Simulation summary

r2SCAN+U gives potassium bismuth titanium oxide (KBiTi₂O₆) (P4/mmm, No. 123) a cell volume per atom of 11.9 A^3/atom.
r²SCAN predicts that MnGeO₄ (I4₁md, No. 109) has a cell volume per atom of 9.3 A^3/atom.
r²SCAN gives barium titanium antimonide (BaTi₃Sb₅) (P6/mmm, No. 191) (NM calculation) a cell volume per atom of 27.3 A^3/atom.
r2SCAN+rVV10 gives thallium copper fluoride (TlCuF₅) (C2/c, No. 15) a cell volume per atom of 13.6 A^3/atom.
r²SCAN gives uranium ruthenium silicide (URuSi) (Pnma, No. 62) a cell volume per atom of 17.8 A^3/atom.
HSEsol predicts that CsGeCl3 (Ama2) has a cell volume per atom of 34.4 A^3/atom.
r²SCAN gives RbAg (Pm-3m) a cell volume per atom of 38.1 A^3/atom.
r²SCAN predicts that CsMn2F5 (Pmmm) has a cell volume per atom of 15.1 A^3/atom.
r2SCAN+U gives Ba2MnTcO6 (Fm-3m) a cell volume per atom of 13.6 A^3/atom.
r²SCAN predicts that sodium lead oxide (Na₂Pb₂O₅) (C2/m, No. 12) has a cell volume per atom of 14.4 A^3/atom.
r²SCAN gives Ni3Ti-type Pt₃Hf a cell volume per atom of 16.1 A^3/atom. In the lab, Pt3Hf (P63/mmc) shows a volume of 15.83 Å³/atom (diffraction).
r²SCAN predicts that tantalum niobium nitride (TaNbN) (P31m, No. 157) has a cell volume per atom of 13.4 A^3/atom.
r²SCAN predicts that U₂BN (P2₁/m, No. 11) (NM calculation) has a cell volume per atom of 13.7 A^3/atom.
HSE predicts that potassium strontium bismuth fluoride (KSrBiF₆) (P3, No. 143) has a cell volume per atom of 15.4 A^3/atom.
r²SCAN predicts that the Mg-Pt-Pb compound Mg₂Pt₂Pb (P4/mbm, No. 127) has a cell volume per atom of 18.4 A^3/atom.
r²SCAN gives OsInGa2 (P21/c) a cell volume per atom of 19.4 A^3/atom.
r²SCAN gives Sm₃CSb (Pm-3m, No. 221) a cell volume per atom of 24.9 A^3/atom.
HSE gives manganese iodide (Pnnm, No. 58) a cell volume per atom of 34.3 A^3/atom.
r²SCAN gives BeSrGeO₄ (Cc, No. 9) a cell volume per atom of 12.7 A^3/atom.
GGA-PBE predicts that neodymium ruthenium zinc boride (NdRu₂Zn₂B) (P4/mmm, No. 123) has a cell volume per atom of 16.2 A^3/atom.
r²SCAN gives thallium cobalt iodide (Tl₂CoI₄) (I-42m, No. 121) a cell volume per atom of 39.4 A^3/atom.
r²SCAN gives sodium gold hafnium oxide (NaAu₃Hf₃O₈) (R-3m, No. 166) a cell volume per atom of 15.1 A^3/atom.
r²SCAN predicts that calcium iridium arsenide (CaIrAs) (Cmcm, No. 63) has a cell volume per atom of 19.0 A^3/atom.
GGA-PBE gives the Ce-Rh-Ga compound CeRh₃Ga₂ (P6/mmm, No. 191) a cell volume per atom of 17.4 A^3/atom.
r2SCAN+rVV10 gives lutetium gold selenide (LuAuSe₂) (C2/m, No. 12) a cell volume per atom of 26.1 A^3/atom.
r2SCAN+U predicts that cobalt(III) phosphate (P3₁21, No. 152) has a cell volume per atom of 13.5 A^3/atom.
r²SCAN gives the Ba-Rh compound Ba₇Rh₁₃ (P-3m1, No. 164) a cell volume per atom of 21.3 A^3/atom.
r2SCAN+rVV10 gives gadolinium scandium antimonide (GdScSb) (P4/nmm, No. 129) a cell volume per atom of 25.9 A^3/atom.
r²SCAN predicts that sodium lead vanadium oxide (NaPbVO₄) (P-1, No. 2) (NM calculation) has a cell volume per atom of 17.3 A^3/atom.
r2SCAN+rVV10 gives Cd2GeSe4 (I-42m) a cell volume per atom of 27.9 A^3/atom.
PBE0 gives BeCO3 (Pna21) a cell volume per atom of 10.6 A^3/atom.
r²SCAN gives barium molybdenum oxide (Ba₃MoO₆) (I4/m, No. 87) a cell volume per atom of 16.8 A^3/atom.